Simulation summary

At the r2SCAN+D3 level, wurtzite BeO [No. 186] (remark: the highest of several in any direction) shows a LO(Γ) frequency of 1123 cm^-1. Measurements on it find a zone-centre LO phonon of 1097 cm⁻¹ (wurtzite (bromellite), E1).
According to r2SCAN0, chalcopyrite CuGaS2 [I-42d] (on the r2SCAN structure) has a theoretical bandgap of 3.1 eV. In experiments on it, the band gap is 2.43 eV.
According to BEEF-vdW, filled skutterudite CeOs4P12 has a second-order elastic constant C33 of 332 GPa, a second-order elastic constant C44 of 118 GPa and a second-order elastic constant C66 of 118 GPa.
According to HSE06, CrF3 [No. 167] (remark: in its own antiferromagnetic order) has a net spin moment of 0.0 Bohr magnetons per atom.
According to r2SCAN0, Cu3Au-type Pd3Pb has a lattice parameter a of 4.047 Å. As measured, Pd3Pb (Pm-3m) has a = 4.02 Å (synthetic).
According to LAK, zinc-blende BeS [F-43m] has a ΔEf of -1.2 eV/atom. In the lab, BeS (F-43m) shows a formation enthalpy of -56.1 kcal/mol, or -1.22 eV/atom (298 K).
At the r2SCAN level, zinc-blende GaSb [F-43m] (on the r2SCAN+rVV10 structure) (remark: of the electrons alone, at long wavelengths) shows an index of refraction of 3.90 and a n_max − n_min of 0.000. As measured, it has a refractive index of 3.8 (optical region).
At the r2SCAN0 level, spinel MgCr2O4 shows a ΔEf of -2.8 eV/atom. In experiments on MgCr2O4 (Fd-3m), the formation enthalpy is -1784 kJ/mol (298.15 K, assessed experimental thermochemistry).
At the r2SCAN level, O3-LiVO2 shows a longitudinal velocity of sound of 7.66 km/s, a transverse acoustic velocity of 4.50 km/s and a Debye temperature (ΘD) of 714 K.
According to HSE06, CeMoO4Cl [No. 7] has a theoretical lowest direct bandgap of 2.96 eV.
According to r2SCANh, Ni2TiAl [Fm-3m] has a spin moment of nickel of 0.21 Bohr magnetons.
According to BLYP, Ni3Si [No. 221] has an average volume per atom of 11 Å^3/atom.